Calculated properties

Compound & Space group & Case & Theory & Remark & Result & observed \\
\hline
orthorhombic RuCoNiGe$_6$ & Imm2 & - & PW91 & doubtful: it includes the strain energy of another functional's geometry & enthalpy of formation -0.11 eV/atom & - \\
Ga4AlP2As3 & I-4m2 & - & PET-OMat-S (machine-learned potential) & - & shear modulus (VRH average) 41.48 GPa; Young's modulus (Voigt–Reuss–Hill average) 102.9 GPa; single-crystal elastic constant C11 128.7 GPa; single-crystal elastic constant C12 22.42 GPa; single-crystal elastic constant C13 46.56 GPa; single-crystal elastic constant C33 105.5 GPa & - \\
cubic RbAgSe & F$\bar{4}$3m & - & r2SCAN meta-GGA & doubtful: the cell is unstable against strain in DFT & single-crystal elastic constant C11 43.19 GPa; single-crystal elastic constant C12 18.99 GPa; single-crystal elastic constant C44 -410.1 GPa & - \\
monoclinic ScCu$_2$InO$_4$ & C2/m & +1% equibiaxial strain in (010) & r2SCAN meta-GGA & - & maximum distance from In to its first-shell neighbors 2.217 Å; ε$_⊥$ (normal to the (010) plane) -0.863 % & - \\
trigonal Cr$_2$WMoN$_4$ & P3m1 & +2.4% equibiaxial strain in (0001) & MS2 & - & density of states within about 0.4 eV of the Fermi energy 0.644 states/eV per atom & - \\
Ru2BSb & P21 & - & RPBE & - & calculated VBM–CBM gap 0.00 eV & - \\
tetragonal ordered K$_{0.5}$Rb$_{0.5}$H & P4/mmm & - & DFT (PBEsol) & - & Debye temperature Θ$_D$ from the average sound velocity 256.1 K & - \\
TlAuNBi & R3m & at 3 GPa & PBE+D3(BJ) & - & density of states at the Fermi level 0.656 states/eV per atom; Fermi velocity averaged over the Fermi surface 6.703 10⁵ m/s & - \\
hexagonal K$_3$Cl$_2$I & P$\bar{6}$m2 & 6 GPa & SevenNet-l3i5+D3(BJ) (machine-learned potential) & - & volume 27.9 Å³ per atom & - \\
HfCo6Ge6 & P6/mmm & -1.2% biaxial strain in the (0001) plane & PET-OMat-S (machine-learned potential) & - & volume 12.9 Å³ per atom & - \\
tetragonal KLiSnN2 & P-4m2 & +1% equibiaxial strain in (100), other strain components zero & HSE06@PBE & - & calculated minimum vertical band gap 1.609 eV & - \\
tetragonal YNbCu$_2$Si$_4$ & P4mm & - & PET-MAD-S 1.6 (machine-learned potential) & - & single-crystal elastic constant C44 103.7 GPa & - \\
Ga2NAs & P3m1 & at 5 GPa & DFT (PBEsol) & - & density of states within about 0.2 eV of the Fermi energy 0.135 states/eV per atom & - \\
ordered GaTe0.25Se0.25S0.5 & P3m1 & - & SevenNet-l3i5+D3(BJ) (machine-learned potential) & - & single-crystal elastic constant C44 5.02 GPa & - \\
monoclinic ZrTi$_3$Ge$_4$Si$_4$ & C2 & +1% strain applied along the [001] axis & PET-MAD-S 1.6 (machine-learned potential) & - & volume 15.6 Å³ per atom & - \\
rhombohedral indium phosphide & R$\bar{3}$m & - & PBE0@PBE & - & calculated VBM–CBM gap 1.71 eV & InP (phase not stated): band gap 1.35 eV (direct, unstrained) \\
ordered Mo$_{0.5}$W$_{0.5}$Se$_2$ & - & two-dimensional crystal & r2SCAN meta-GGA & - & electron affinity (EA) 3.68 eV & - \\
tetragonal La$_2$FeAlO$_6$ & P4/mmm & - & MACE-MPA-0 (machine-learned potential) & without LO-TO splitting & maximum zone-center phonon frequency (no LO-TO splitting) 592 cm⁻¹ & - \\
orthorhombic Fe$_4$Co$_3$Ni & Cmmm & - & DFT (PBE) & - & volume 11.6 Å³ per atom & - \\
wurtzite zinc telluride & P6$_3$mc & - & DFT (PBE) & - & calculated minimum vertical band gap 1.095 eV & ZnTe (P63mc): band gap 2.3 eV (nanostructure, micro-photoluminescence of single nanowires at room temperature) \\
S3Br & - & sheet & r2SCAN+D3(BJ) & - & VBM depth below vacuum 5.45 eV & - \\
hexagonal HfFeGe & P$\bar{6}$2m & -2% equibiaxial strain in (10$\bar{1}$0) & PET-MAD-S 1.6 (machine-learned potential) & - & volume 14.6 Å³ per atom & - \\
rhombohedral ordered In$_{0.5}$Ga$_{0.5}$N & R3m & - & PET-OMat-S (machine-learned potential) & without LO-TO splitting & maximum zone-center phonon frequency (no LO-TO splitting) 622 cm⁻¹ & - \\
trigonal Na$_2$PdC$_2$ & P$\bar{3}$m1 & +2.4% equibiaxial strain in (0001) & DFT (PBEsol) & - & m$_e$* 0.21 mₑ & - \\